formula; symmetry; system; method; remark; result; measured
cubic Hf3N4; I-43d; Mn substituting for Hf, 4.17% Mn; hybrid DFT (HSE06); doubtful: the moment doesn't fit the electron count, so bands are partly filled on this k-mesh; "calculated largest gap near E_F 1.461 eV; calculated energy of the lowest unoccupied state relative to the highest occupied state 0.000 eV; M_tot per cell 3.75 μ_B; highest spin moment of any atom 3.753 μ_B"; undoped Hf3N4 (I-43d): band gap = 1.8 eV (at an unstated temperature, by x-ray absorption and emission)
ordered SnS1.2Se0.8; P-3m1; point defect V_{Se}× (site 2 of 2), supercell of 45 atoms; HSE06+D3(BJ); -; "calculated largest gap near E_F 0.912 eV; calculated energy of the lowest unoccupied state relative to the highest occupied state 0.912 eV"; undoped SnS1.2Se0.8 (alloy, P-3m1): optical gap = 1.71 eV (300 K, piezoreflectance)
Hg3ZrSe2Cl6; P2_1/c; point defect Ga_{Hg} (site 1 of 2), sublattice concentration 1/6; DFT-LDA; doubtful: the moment doesn't fit the electron count, so bands are partly filled on this k-mesh; "calculated largest gap near E_F 1.302 eV; calculated energy of the lowest unoccupied state relative to the highest occupied state 0.000 eV"; -
Al8P6AsSb; Amm2; -; DFT (r2SCAN); -; "calculated largest gap near E_F 1.241 eV; calculated energy of the lowest unoccupied state relative to the highest occupied state 1.241 eV"; -
RbHgSbSe3; P2_1/c; -; hybrid DFT (HSE06); -; "calculated largest gap near E_F 1.845 eV; calculated energy of the lowest unoccupied state relative to the highest occupied state 1.845 eV"; optical gap = 1.7 eV (roughly, at an unstated temperature, by diffuse reflectance)
HfZrSn2O8; Pm; neutral Zr-on-Sn antisite (site 1 of 2), 24-atom cell; DFT (r2SCAN); -; "calculated largest gap near E_F 3.895 eV; calculated energy of the lowest unoccupied state relative to the highest occupied state 3.895 eV"; -
In6P3As2Sb; P1; -; DFT (r2SCAN); -; "calculated largest gap near E_F 0.367 eV; calculated energy of the lowest unoccupied state relative to the highest occupied state 0.367 eV"; -
CdI2-type SnSe2; -; point defect Co_{Sn}, sublattice concentration 1/9; r²SCAN0; doubtful; "calculated largest gap near E_F 1.110 eV; calculated energy of the lowest unoccupied state relative to the highest occupied state 1.110 eV; M_tot per cell 1 μ_B"; undoped SnSe2 (1T layered hexagonal (trigonal), P-3m1): band gap = 1.0 eV (optical absorption)
ordered Na2CaGeI0.5Cl5.5; P1; two widely spaced dopants; r²SCANh; -; "calculated largest gap near E_F 4.329 eV; calculated energy of the lowest unoccupied state relative to the highest occupied state 4.329 eV"; -
CaBi2SnO6; R3; -; DD-r²SCANH; -; "calculated largest gap near E_F 4.891 eV; calculated energy of the lowest unoccupied state relative to the highest occupied state 4.891 eV"; -
Ag2GeS3; Cmc2_1; point defect Br_{S} (next to 1 Ge), sublattice concentration 1/24; AM05; -; calculated largest gap near E_F 0.341 eV; undoped Ag2GeS3 (Cmc21): band gap = 1.98 eV (optical absorption edge)
ordered TiPtGe0.25Si0.75; I-42m; point defect Sb_{Si} (site 2 of 2), sublattice concentration 1/6; LDA+SOC; -; "calculated largest gap near E_F 0.739 eV; calculated energy of the lowest unoccupied state relative to the highest occupied state 0.000 eV"; -
BaSrSe2O6; R-3; S substituting for Se, 1 in 8; hybrid DFT (HSE06); -; "calculated largest gap near E_F 5.537 eV; calculated energy of the lowest unoccupied state relative to the highest occupied state 5.537 eV"; -
Ga2O3; P6_3/mmc; point defect F_{i}×, supercell of 40 atoms; LMBJ; -; "calculated largest gap near E_F 3.212 eV; calculated energy of the lowest unoccupied state relative to the highest occupied state 3.212 eV"; Ga2O3 (phase not stated): band gap = 4.8 eV (native surface oxide on Ga)
MgPSe3; -; point defect S_{Se} in a sheet, sublattice concentration 1/24; HISS; -; "calculated largest gap near E_F 3.662 eV; calculated energy of the lowest unoccupied state relative to the highest occupied state 3.662 eV"; -
Mg2C3; Pnnm; Zn substituting for C (2-fold site), 1 in 24; N12; doubtful: the moment doesn't fit the electron count, so bands are partly filled on this k-mesh; "calculated largest gap near E_F 1.243 eV; calculated energy of the lowest unoccupied state relative to the highest occupied state 0.000 eV"; -